First-principles data

We ran MACE-MPA-0 (machine-learned potential) on Be2CdZnS4 in P3m1 and found that its formation energy is -0.79 eV/atom.
We ran PBEsol on BaZnSi in P-6m2 and found that its formation energy is -0.40 eV/atom.
We ran TM on AlB2-type scandium diboride (under biaxial strain of -1.6% in the (0001) plane) and found that its volume is 9.7 Å³/atom. Experiment gives unstrained ScB2 (P6/mmm) a volume of 10.08 Å³/atom (diffraction).
When ZnSbInS4 in Imma is calculated with r2SCAN, the calculated smallest direct gap is 1.708 eV.